hexagonal cadmium selenide by PBEsol -> volume per atom 28 Å^3/atom; vs experiment: volume 28.05 Å³/atom (diffraction)